DFT results

According to DFT (PBEsol), SnSi4C5 (#160) (+1.5% [11-20] uniaxial strain) has a lattice constant c of 39.13 Å, a density of 4.197 g/cm³, a mean distance to the nearest neighbour of 1.904 Å, a shortest distance from C to its first shell of neighbours of 1.846 Å, a longest distance from C to its first shell of neighbours of 2.056 Å and a mean transverse strain of -0.249 %. As measured, unstrained SiC (19H, P3m1) has a = 3.079, c = 47.85 Å. As measured, unstrained SiC (4-layer polytype, P63mc) has a density of 3.21 g/cm³ (ceramic, sintered, mixed 4H/6H, powder with 0.6 wt% O). At the DFT (r2SCAN) level, 19H-silicon carbide (#156) (biaxially strained by +1% in the (10-10) plane) shows a lattice constant c of 48.31 Å, a density of 3.170 g/cm³, a mean distance to the nearest neighbour of 1.888 Å, a shortest distance from C to its first shell of neighbours of 1.887 Å, a longest distance from C to its first shell of neighbours of 1.910 Å and a strain normal to the (10-10) plane of -0.290 %. At the DFT (PBEsol) level, SnGeTe2 (#166) (biaxially strained by -1% in the (11-20) plane) shows a lattice constant c of 20.98 Å, a density of 6.636 g/cm³, a mean distance to the nearest neighbour of 2.983 Å, a shortest distance from Ge to its first shell of neighbours of 2.945 Å, a longest distance from Ge to its first shell of neighbours of 2.970 Å and a strain normal to the (11-20) plane of 0.580 %. In experiments on unstrained Li3N (P6/mmm), a = 3.66, c = 3.89 Å and the density is 1.27 g/cm³. According to DFT (PBEsol), α-lithium nitride (biaxially strained by +1.5% in the (10-10) plane) has a lattice constant c of 3.907 Å, a density of 1.298 g/cm³, a mean distance to the nearest neighbour of 2.011 Å, a shortest distance from N to its first shell of neighbours of 1.954 Å, a longest distance from N to its first shell of neighbours of 2.109 Å and a strain normal to the (10-10) plane of -0.390 %. At the DFT (PBEsol) level, Li4WO4 (#87) (-0.5% [100] uniaxial strain) shows a lattice constant c of 3.234 Å, a density of 4.928 g/cm³, a mean distance to the nearest neighbour of 1.908 Å, a shortest distance from Li to its first shell of neighbours of 1.905 Å and a longest distance from Li to its first shell of neighbours of 2.043 Å. At the DFT (PBEsol) level, BaPbS2 (#166) (-2% [11-20] uniaxial strain) shows a lattice constant c of 21.37 Å, a density of 5.912 g/cm³, a mean distance to the nearest neighbour of 3.030 Å, a shortest distance from Pb to its first shell of neighbours of 3.002 Å, a longest distance from Pb to its first shell of neighbours of 3.023 Å and a mean transverse strain of 0.646 %. In experiments on unstrained AlB2 (P6/mmm), a = 3.005, c = 3.253 Å (X-ray powder diffraction). In experiments on unstrained AlB2 (hexagonal, P6/mmm), the density is 3.19 g/cm³ (X-ray). According to DFT (PBEsol), AlB2 (aluminum diboride) (#191) (biaxially strained by +0.75% in the (10-10) plane) has a lattice constant c of 3.281 Å, a density of 3.135 g/cm³, a mean distance to the nearest neighbour of 1.949 Å, a shortest distance from B to its first shell of neighbours of 1.732 Å, a longest distance from B to its first shell of neighbours of 1.741 Å and a strain normal to the (10-10) plane of -0.163 %. At the DFT (PBEsol) level, Hf2GeSiO8 (#82) (-1.5% [100] uniaxial strain) shows a lattice constant c of 10.48 Å, a density of 8.169 g/cm³, a mean distance to the nearest neighbour of 1.782 Å, a shortest distance from Hf to its first shell of neighbours of 2.087 Å, a longest distance from Hf to its first shell of neighbours of 2.303 Å and a mean transverse strain of 0.496 %. At the PBE+D3(BJ) level, Al2TeSe (#160) (remark: doubtful) shows a lattice constant c of 24.97 Å. According to DFT (PBEsol), ZrVWC2 (#160) (remark: doubtful) has a lattice constant c of 21.71 Å and a mean distance from the Zr site to its 3 nearest neighbours of 2.223 Å. At the DFT (PBE) level, SnGeSe2 (#166) (+0.75% [1-100] uniaxial strain) shows a lattice constant c of 20.31 Å, a density of 5.734 g/cm³, a mean distance to the nearest neighbour of 2.900 Å, a shortest distance from Sn to its first shell of neighbours of 3.004 Å, a longest distance from Sn to its first shell of neighbours of 3.009 Å and a mean transverse strain of -0.206 %. According to DFT-LDA, CaMoS2Cl (#119) (+3% [100] uniaxial strain) has a lattice constant c of 15.47 Å, a density of 3.396 g/cm³, a mean distance to the nearest neighbour of 2.439 Å, a shortest distance from S to its first shell of neighbours of 2.257 Å, a longest distance from S to its first shell of neighbours of 2.274 Å and a mean transverse strain of -0.868 %. According to DFT (PBE), Fe3Co2Ni (#123) (biaxially strained by -1% in the (100) plane) has a lattice constant c of 8.278 Å, a density of 8.239 g/cm³, a mean distance to the nearest neighbour of 2.464 Å, a shortest distance from Ni to its first shell of neighbours of 2.467 Å, a longest distance from Ni to its first shell of neighbours of 2.935 Å and a strain normal to the (100) plane of 1.791 %. When ScCl3 (R-3) is measured, a = 6.384, c = 17.78 Å (BiI3 type). According to PBE+D3(BJ), ScCl3 (scandium chloride) (#148) (remark: doubtful) has a lattice constant c of 17.71 Å. At the DFT (r2SCAN) level, HfZrN2 (#123) (+1% [100] uniaxial strain) shows a lattice constant c of 4.548 Å, a density of 10.45 g/cm³, a mean distance to the nearest neighbour of 2.274 Å, a shortest distance from Hf to its first shell of neighbours of 2.274 Å, a longest distance from Hf to its first shell of neighbours of 2.280 Å and a mean transverse strain of -0.281 %. According to rev-vdW-DF2, Sn2Mo2Se3Te5 (#156) (remark: doubtful) has a lattice constant c of 27.57 Å.